Q: What does PBEsol give for LiScSTe (space group #9)?
A: The minimum optical phonon frequency ω_min at the Γ point (imaginary modes negative) is 50.11 cm⁻¹, the mean high-frequency relative permittivity is 5.765 and the polarization-averaged long-wavelength refractive index is 2.401.

Q: What does PET-OMat-S (machine-learned potential) give for ScCoSi (space group #129)?
A: The bulk modulus K is 122 GPa.

Q: What does HISS give for TiMo7 (space group P4/mmm) (-3% biaxial strain in the (001) plane)?
A: The theoretical bandgap is 0.0 eV.

Q: What does DD-r2SCANH give for NaLi3Te2 (space group P-4m2)?
A: The theoretical bandgap is 4.0 eV.

Task: estimate the HSE06 result for AuSn2In (space group #119).
Answer: density of states within about 0.2 eV of the Fermi energy 0.346 states/eV per atom and average Fermi velocity 12.07 10⁵ m/s

Q: What does HSEsol+SOC give for CaCu2Sn2 (space group #12)?
A: The density of states within about 0.2 eV of the Fermi energy is 0.271 states/eV per atom.

Task: estimate the GW (G₀W₀@PBEsol) result for ordered SnPbSTe0.5Se0.5 (space group #6) (under uniaxial strain of +2.4% in the [100] direction, other dimensions fixed).
Answer: theoretical bandgap 1.0 eV

Experimentally, BaZrO3 (Pm-3m) has a volume of 14.73 Å³/atom (diffraction).
Q: What does WC give for cubic BaZrO3 (space group Pm-3m)?
A: The cell volume per atom is 15 Å³ per atom.